{"formula": "AcLi₂NaP₂", "sg": "P3̄m1", "case": "+1.6% [0001] uniaxial strain, lateral dimensions fixed", "xc": "PET-OMat-S (machine-learned potential)", "elastic strain energy [meV per atom]": 1.301, "stress along the uniaxial loading direction (positive for tension) [GPa]": 1.226}
{"formula": "EuAg", "sg": "Pnma", "xc": "r2SCAN meta-GGA", "K_0 [GPa]": 36}
{"formula": "AlGa₆P₆Sb", "sg": "R3m", "xc": "PET-MAD-S 1.6 (machine-learned potential)", "elastic stiffness coefficient c44 [GPa]": 40.38, "ν_VRH": 0.246, "Vickers hardness H_V from an empirical formula [GPa]": 6.748, "longitudinal acoustic velocity (polycrystalline average) [km/s]": 5.637, "transverse acoustic velocity v_T in polycrystalline form [km/s]": 3.270, "elastic-constant Debye temperature T_D [K]": 389.3}
{"formula": "Bi₃Sc₄Te", "sg": "Cmmm", "xc": "PET-OMat-S (machine-learned potential)", "polycrystalline shear modulus in the Voigt-Reuss-Hill approximation [GPa]": 28.47, "Young's modulus E in the Hill approximation [GPa]": 73.42, "ν_VRH": 0.289, "longitudinal acoustic velocity (polycrystalline average) [km/s]": 3.660, "transverse acoustic velocity v_T in polycrystalline form [km/s]": 1.993, "elastic-constant Debye temperature T_D [K]": 220.4}
{"formula": "FeB-type manganese monoboride", "case": "(010) in-plane biaxial strain of +1.5%", "xc": "SevenNet-0 (machine-learned potential)", "volume [Å³ per atom]": 8.4, "lab value": "unstrained MnB (Pnma): volume 8.59 Å³/atom (300 K, diffraction)"}
{"formula": "Sc3RhGaAl2SnGe", "sg": "Ima2", "xc": "DFT (PBEsol)", "volume [Å³ per atom]": 18.0}
{"formula": "Cr₈GaIn", "sg": "P4/m", "case": "+4.5% [110]/[001] shear strain", "xc": "PBEsol+DMFT", "long-time d-shell moment in the paramagnet (maximum over sites) [μ_B]": 0.231, "largest instantaneous d-electron local moment [μ_B]": 2.018, "m*/m_band": 1.339}
{"formula": "RbGaHf2O6", "sg": "P4/mmm", "case": "+4.5% biaxial strain in the (110) plane, other dimensions held", "xc": "HSE06@PBE", "calculated direct band gap [eV]": 3.327}
{"formula": "nickeline (nickel arsenide)", "case": "(101̄0) in-plane biaxial strain of +1.5%", "xc": "WC", "volume [Å³ per atom]": 14.2, "lab value": "unstrained NiAs (P63/mmc): volume 14.07 Å³/atom (diffraction)"}
{"formula": "BaGeO₆Os", "sg": "P312", "xc": "r2SCAN meta-GGA", "volume [Å³ per atom]": 14.5}
{"formula": "CdSc2CSn", "sg": "P4/mmm", "xc": "MACE-MPA-0 (machine-learned potential)", "K_0 [GPa]": 82}
{"formula": "CaCo₂O₃", "sg": "Cmmm", "xc": "DFT (PBEsol)", "remark": "doubtful", "heat of formation [eV per atom]": -1.51}
{"formula": "Ge₂Si₃", "sg": "Imma", "xc": "DFT (PBEsol)", "remark": "doubtful: the gap is so narrow that the bands may be inverted", "reciprocal of the direction-averaged inverse hole effective mass [m₀]": 0.157}
{"formula": "Al₄GaSiY₂", "sg": "Amm2", "case": "(001) in-plane biaxial strain of +1.5%", "xc": "r2SCAN meta-GGA", "remark": "doubtful", "elastic strain energy [meV per atom]": 2.608}
{"formula": "Se₆SnZr₂", "sg": "C2/m", "xc": "BEEF-vdW", "volume [Å³ per atom]": 29.3}
{"formula": "Mg₂PbTe₄Zn", "sg": "Pm", "case": "+1.5% [100] uniaxial strain, lateral dimensions fixed", "xc": "r2SCAN meta-GGA", "median photon energy of the optical transitions [eV]": 4.370, "elastic strain energy [meV per atom]": 0.862, "stress along the uniaxial loading direction (positive for tension) [GPa]": 0.572}